[MACE-MPA-0 (machine-learned potential)] NaCd2InBr6 [#146]: volume per atom = 32.3 Å^3/atom
[LDA] M-YTaO4 [#15], under 3 GPa: volume per atom = 11.6 Å^3/atom [observed: YTaO4 (P2/c) at ambient pressure: volume = 12.21 Å³/atom (diffraction)]
[r²SCAN] InGa3AlN5 [#44]: volume per atom = 11.9 Å^3/atom
[AM05] Zr6Zn2P [#189]: volume per atom = 19.2 Å^3/atom
[r²SCAN] Y5Ge [C2/m]: volume per atom = 31.7 Å^3/atom
[r²SCAN] Ti3InB4 [#47]: volume per atom = 11.0 Å^3/atom
[PBEsol] Cs2ZnMgI2Br4 [#139]: volume per atom = 32.6 Å^3/atom
[PBEsol] In2AlGaAs2Sb2 [#6], -1.5% biaxial strain parallel to (001): volume per atom = 27.9 Å^3/atom
[PBEsol] CsKH2I4 [#97], under 1.5 GPa: volume per atom = 33.3 Å^3/atom
[GFN1-xTB (tight binding)] Sn2GeSi [#5], under uniaxial strain of -1.2% in the [100] direction: volume per atom = 27.3 Å^3/atom
[PET-OMat-S+D3(BJ) (machine-learned potential)] In2S3 [#109]: volume per atom = 29.8 Å^3/atom [observed: In2S3 (R-3c): volume = 21.83 Å³/atom (diffraction)]
[r2SCAN+SOC] ScAg5 [#189]: volume per atom = 17.8 Å^3/atom
[PET-OMat-S (machine-learned potential)] InCuHfSe3 [#63]: volume per atom = 23.7 Å^3/atom
[PET-MAD-S 1.6 (machine-learned potential)] In2SbP [#8]: volume per atom = 30.1 Å^3/atom
[PBEsol] fcc ErH2, -1% biaxial strain parallel to (110): volume per atom = 11.2 Å^3/atom [observed: unstrained ErH2 (Fm-3m): volume = 11.20 Å³/atom (diffraction)]
[PBEsol] ZnMoO4 [#88]: volume per atom = 11.1 Å^3/atom [observed: ZnMoO4 (P-1): volume = 14.27 Å³/atom (diffraction)]
[PBEsol] C2GeSi9 [#156]: volume per atom = 16.8 Å^3/atom
[LDA] TaIrCu4 [#216]: volume per atom = 12.1 Å^3/atom
[CAM-B3LYP] CdSiPBi [#24], under uniaxial strain of +2.4% in the [010] direction: volume per atom = 27.0 Å^3/atom
[HSE06] Ba2SrO3 [#63]: volume per atom = 19.2 Å^3/atom
[r2SCAN+SOC] CaAg2Ge [#166]: volume per atom = 21.7 Å^3/atom
[MACE-MPA-0 (machine-learned potential)] ZnSc2O [#160]: volume per atom = 15.6 Å^3/atom
[r²SCAN] InGaBAs3 [Cm]: volume per atom = 21.0 Å^3/atom
[LDA] InGaSTe [#6], -1% biaxial strain parallel to (001): volume per atom = 24.9 Å^3/atom